Calculated properties

Within DFT-r2SCAN, Pt3Au (Pmmm) is found to have an average volume per atom of 15.8 A^3/atom.
Within DFT-HSE06, CuSbS (Pnma) is found to have an electron effective mass m* of 0.42 m0.
Within rMS-RPBEl, GaZn2AuY (I-4m2) is found to have an average volume per atom of 18.7 A^3/atom.
magnesium carbodiimide (MgCN2) (R-3m) was studied in rVV10, where its mass density equals 2.411 g/cm³, its average nearest-neighbor distance equals 1.478 angstrom, its lattice parameter a equals 3.285 angstrom, its c-axis length equals 14.23 angstrom and its mean bond length between the Mg site and its 2 nearest neighbours equals 2.212 angstrom. In the lab, MgCN2 (R-3m) shows a = 3.273, c = 14.128 Å (powder X-ray diffraction).
wurtzite gallium(III) nitride (P6_3mc) (shear strain of +4.5% between the [0001] and [1-100] directions) was studied in M06-SX, where its calculated bandgap energy equals 3.46 eV. Experimentally, unstrained GaN (P63mc) has a band gap of 3.34 eV.
Within r2SCAN+rVV10, CdZnFe2Ti8 (I4/mmm) (uniaxial [001] strain of -0.75%) is found to have an average volume per atom of 15.4 A^3/atom.
wurtzite ZnTe (P63mc) (+1.8% shear strain between [1-100] and [11-20]) was studied in DD-r2SCANH, where its calculated bandgap energy equals 2.42 eV. In the lab, ZnTe (P63mc) shows a band gap of 2.3 eV (nanostructure, micro-photoluminescence of single nanowires at room temperature).
Within SevenNet-l3i5+D3(BJ) (machine-learned potential), ZrHf2S4Se2 (P3m1) is found to have a G_H of 25.77 GPa, a VRH-averaged elastic modulus E of 64.40 GPa, an elastic constant C11 of 119.9 GPa, an elastic constant C12 of 32.84 GPa, an elastic constant C13 of 16.27 GPa and an elastic constant C33 of 51.99 GPa.
ZnMg4S5 (R3m) was studied in optB88-vdW, where its directionally averaged hole effective mass (harmonic mean) equals 0.649 m0.
Ir8Mn (I4/mmm) was studied in DFT-PBEsol, where its speed of sound (shear waves, polycrystal) equals 3.300 km/s and its Debye characteristic temperature from elastic data equals 454.3 K.
Within HISS, HgCu2SiS4 (I-42m) is found to have an electron effective mass m* of 0.24 m0.
VTa5 (P4/mmm) was studied in HSEsol, where its density of states N(E) averaged over approximately E_F ± 0.2 eV equals 1.129 states/eV per atom.